Calculated properties

When spinel cadmium aluminum oxide (space group #227) (ε_[001] = +1.6%, uniaxial) is calculated with DFT (PBEsol), the lowest optical phonon at the zone centre (negative if imaginary) is 134.8 cm⁻¹, the mean electronic relative permittivity is 3.757, the long-wavelength refractive index (mean over directions) is 1.938 and the birefringence (extraordinary less ordinary index) is 0.010. When NaBiS2 (space group R-3m) is calculated with DFT (PBEsol), the lattice constant a is 4.015 Å, the lattice constant c is 20.18 Å, the density is 5.238 g/cm³, the mean distance to the nearest neighbour is 2.842 Å, the shortest distance from S to its first shell of neighbours is 2.821 Å and the longest distance from S to its first shell of neighbours is 2.907 Å. We ran rev-vdW-DF2 on ScInN<sub>2</sub> (space group #123) and found that its energy relative to the Amm2 order is 19.30 meV/atom. When Cs<sub>2</sub>VFeF<sub>8</sub> (space group #13) is calculated with PBE+U, the volume is 18 Å³ per atom. We ran DFT (PBEsol) on TaSiC2 (space group P3m1) and found that its density is 8.003 g/cm³, its mean distance to the nearest neighbour is 1.962 Å, its lattice constant a is 3.197 Å, its lattice constant c is 10.92 Å and its mean distance from the Ta site to its 4 nearest neighbours is 2.059 Å. We ran DFT (LDA) on magnesium metaniobate (space group #113) and found that its calculated band gap is 2.4 eV. In the lab, MgNb2O6 (Pbcn) shows an optical gap of 4.2 eV (single crystal, 15 K, optical absorption edge). When TiZn<sub>2</sub> (space group #139) is calculated with PW91 (remark: doubtful: it includes the strain energy of another functional's geometry), the energy relative to the P63/mmc structure is -17.20 meV/atom. We ran DFT (PBEsol) on LiAg<sub>6</sub>Cd (space group #123) and found that its density of states within about 0.2 eV of the Fermi level is 0.290 states/eV per atom. When HfVCSi (space group R3m) (at 20 GPa) is calculated with DFT (PBEsol), the change in volume is -8.847 %. We ran DFT (PBE) on CoCuC<sub>2</sub> (space group #38) (under 4.5 GPa) (remark: doubtful: the run may have ended in a false, metastable or unconverged electronic or spin state) and found that its longest distance from C to its first shell of neighbours is 1.468 Å and its change in volume is -4.624 %. We ran HSE06@PBE on Mo<sub>4</sub>S<sub>6</sub>SeTe (space group #6) (under 8 GPa) and found that its calculated smallest direct gap is 1.532 eV. When rock-salt YN (space group Fm-3m) (-3% uniaxial strain along [110]) is calculated with DFT (PBEsol), the energy relative to the unstrained cell is 12.99 meV/atom and the uniaxial stress, positive in tension is -9.783 GPa.